Computed values

Within r2SCAN+rVV10 with the gap of HSE06, with independent particles, ZrHfS6 in Pm is found to have a maximum principal long-wavelength index of refraction of 2.80 and a single-oscillator energy E0 of 5.7 eV.

Ag2CuAuO4 in P-1 (temperature: 300) was studied in Boltzmann equation in PET-MAD, on a structure that the potential relaxed and DFT didn't, where its off-diagonal share of the lattice thermal conductivity at room temperature in an MLIP-based BTE calculation equals 1.86 %, its proportion of heat-carrying phonon scattering due to 4-phonon interactions at room temperature (Peierls-Boltzmann equation, machine-learning force field) equals 15.2 %, its phonon mean free path at 50% cumulative lattice thermal conductivity at room temperature (BTE, machine-learning potential) equals 16.2 nm, its lattice contribution to the a-axis thermal conductivity at room temperature (MLFF + BTE) equals 7.68 W/(m·K), its b-axis lattice thermal conductivity at room temperature (machine-learned interatomic potential, phonon BTE) equals 6.09 W/(m·K) and its lattice thermal conductivity κL in the c direction at room temperature from the phonon BTE with a machine learning interatomic potential equals 7.94 W/(m·K).

Within DFT-r2SCAN, GaBe3CuO5 in R3m is found to have a calculated density of 4.75 g cm⁻³, a signed distance to the hull of all other phases (positive above) of 46 meV atom⁻¹ and a cohesive energy per atom of 5.55 eV per atom.

Zr7B10S2 in P-3m1 was studied in DFT-r2SCAN, where its ρ(300 K) equals 10.3 μΩ cm.

When HfNiSn (F-43m) is measured, the volume is 18.77 Å³/atom (diffraction). Within DFT-r2SCAN, half-Heusler HfNiSn in F-43m is found to have a cell volume per atom of 18.7 Å³/atom.

Hf3Bi in I-4 (gap: HSE06, wavelength: 193, period: 100, width: 30, height: 150) was studied in Meep, on r2SCAN, where its wire-grid PER at 193 nm equals 22.5 dB and its optical transmission through the wire-grid polarizer (WGP) at 193 nm equals 32 %.

Within r2SCAN+U, VCa2O4 in Pbam is found to have a shear modulus G of 80 GPa and a Young's modulus E of 203 GPa.

Within DFT-r2SCAN, TiAlScMgO6 in R3 is found to have a shear modulus G of 101 GPa and a Young's modulus E of 259 GPa.